Computed values

orthorhombic Zr$_4$Ta$_4$SiGe$_3$ (Amm2) | MACE-MPA-0 (machine-learned potential) (remark: without LO-TO splitting) | highest phonon wavenumber at q = 0 (without LO–TO splitting): 322 cm⁻¹
orthorhombic SiGe (Iba2) | PBEsol (remark: without LO-TO splitting) | highest phonon wavenumber at q = 0 (without LO–TO splitting): 423 cm⁻¹ [experiment: Si0.5Ge0.5 (diamond-type random alloy, Fd-3m): highest zone-centre phonon 490 cm⁻¹ (film, 300 K, Raman scattering)]
TaNbSi3C5 (P3m1) | PET-OMat-S (machine-learned potential) (remark: without LO-TO splitting) | highest phonon wavenumber at q = 0 (without LO–TO splitting): 784 cm⁻¹
tetragonal PbZn$_4$SSe$_4$ (I-4m2) | WC (remark: without LO-TO splitting) | highest phonon wavenumber at q = 0 (without LO–TO splitting): 300 cm⁻¹
Mg2Hg2ZnS5 (I-4m2) | r2SCAN (remark: without LO-TO splitting) | highest phonon wavenumber at q = 0 (without LO–TO splitting): 376 cm⁻¹
Hf3Pd2Zn (P4mm) | MACE-MPA-0 (machine-learned potential) (remark: without LO-TO splitting) | highest phonon wavenumber at q = 0 (without LO–TO splitting): 166 cm⁻¹
hexagonal ScAgGa (P-6m2), +1.5% uniaxial strain along [1-100], other dimensions held | PBEsol (remark: without LO-TO splitting) | highest phonon wavenumber at q = 0 (without LO–TO splitting): 210 cm⁻¹
monoclinic Pb$_5$SnTe$_6$ (C2/m), +0.75% biaxial strain in the (100) plane | PET-MAD-S 1.6 (machine-learned potential) (remark: without LO-TO splitting) | highest phonon wavenumber at q = 0 (without LO–TO splitting): 106 cm⁻¹
trigonal Pb$_7$Ge$_9$ (P3m1) | PET-OMAD-S (machine-learned potential) (remark: without LO-TO splitting) | highest phonon wavenumber at q = 0 (without LO–TO splitting): 226 cm⁻¹
3R-TaS$_2$ (R3m), -3% uniaxial strain along [0001] | HSE06+D3(BJ) (remark: without LO-TO splitting) | highest phonon wavenumber at q = 0 (without LO–TO splitting): 430 cm⁻¹ [experiment: unstrained TaS2 (2H, P63/mmc): highest zone-centre phonon 404 cm⁻¹ (single crystal, 300 K, Raman spectroscopy)]
rhombohedral Si$_3$H$_{12}$GaN (R3m) | PET-MAD-S 1.6+D3(BJ) (machine-learned potential) (remark: without LO-TO splitting) | highest phonon wavenumber at q = 0 (without LO–TO splitting): 2291 cm⁻¹
cubic SnZn$_3$Te$_4$ (P-43m) | r2SCAN (remark: without LO-TO splitting) | highest phonon wavenumber at q = 0 (without LO–TO splitting): 157 cm⁻¹
cubic Pd$_3$In (Pm-3m), -1% uniaxial strain along [001] | r2SCAN (remark: without LO-TO splitting) | highest phonon wavenumber at q = 0 (without LO–TO splitting): 198 cm⁻¹
NiAl (P63/mmc) | PBEsol (remark: without LO-TO splitting) | highest phonon wavenumber at q = 0 (without LO–TO splitting): 316 cm⁻¹
TiMo2 (Fd-3m) | optB88-vdW (remark: without LO-TO splitting) | highest phonon wavenumber at q = 0 (without LO–TO splitting): 363 cm⁻¹
CuAlTe2 (I-42d), -2.4% biaxial strain in the (001) plane, other dimensions held | r2SCAN (remark: without LO-TO splitting) | highest phonon wavenumber at q = 0 (without LO–TO splitting): 341 cm⁻¹
monoclinic NaLiCd$_3$O$_4$ (Cm) | HSE06 (remark: without LO-TO splitting) | highest phonon wavenumber at q = 0 (without LO–TO splitting): 544 cm⁻¹
monoclinic Ge$_4$S$_2$SeTe (Cm), at 1 GPa | PBEsol (remark: without LO-TO splitting) | highest phonon wavenumber at q = 0 (without LO–TO splitting): 258 cm⁻¹
cubic Rb$_2$PdH$_6$ (Fm-3m) | r²SCAN+D3(BJ)-ATM (remark: without LO-TO splitting) | highest phonon wavenumber at q = 0 (without LO–TO splitting): 1971 cm⁻¹
half-Heusler TiIrAs | PET-OMAD-S+D3(BJ) (machine-learned potential) (remark: without LO-TO splitting) | highest phonon wavenumber at q = 0 (without LO–TO splitting): 264 cm⁻¹
rhombohedral ZnCrF$_6$ (R-3) | r2SCAN (remark: without LO-TO splitting) | highest phonon wavenumber at q = 0 (without LO–TO splitting): 644 cm⁻¹
MgZnSeS (P1) | HSE06 (remark: without LO-TO splitting) | highest phonon wavenumber at q = 0 (without LO–TO splitting): 351 cm⁻¹
tetragonal B$_2$AsN (P-4m2), at 8 GPa | SG4 (remark: without LO-TO splitting) | highest phonon wavenumber at q = 0 (without LO–TO splitting): 857 cm⁻¹
Mg5ZnTe6 (P-31m), -1% uniaxial strain along [0001] | HSE06 (remark: without LO-TO splitting) | highest phonon wavenumber at q = 0 (without LO–TO splitting): 299 cm⁻¹